[hybrid DFT (HSE06)] orthorhombic Li3O4Ta in Pmn21: calculated band gap = 7.03 eV [experimental value: Li3O4Ta (alloy, Fm-3m): band gap = 4.65 eV]
[DFT (PBE)] rhombohedral AlAs2In4P3 in R3m, under biaxial strain of -0.8% in the (0001) plane (remark: doubtful: the gap is so narrow that the bands may be inverted): direction-averaged hole mass mh (harmonic mean) = 0.093 m₀
[MACE-MPA-0 (machine-learned potential)] CaMn2PAs in I4mm (remark: doubtful: it relaxed to a cell whose proportions differ from the given one's by over 8%): heat of formation = -0.71 eV per atom
[DFT (LDA)] hcp Tm in P63/mmc, +3% biaxial strain in the (0001) plane, other dimensions held: mean NN distance = 3.457 Å, d_min(Tm–first shell) = 3.457 Å, longest Tm–neighbour distance in the first coordination sphere = 3.511 Å
[DFT (LDA)] cubic BeNi in Pm-3m: DOS within ~0.2 eV of EF = 0.452 states/eV per atom, average Fermi velocity = 4.329 10⁵ m/s
[DFT (LDA)] LaYGa2O6 in I-42m, on the lattice of LaYAl2O6: calculated band gap = 3.78 eV
[SevenNet-l3i5 (machine-learned potential)] Ta2Cu in P4/mmm (remark: doubtful: it relaxed to a cell whose proportions differ from the given one's by over 8%): volume per atom = 18.3 Å³ per atom
[DFT (PBEsol)] tetragonal ordered Ga0.25Al0.75S in I-42m: DOS within ~0.2 eV of EF = 0.072 states/eV per atom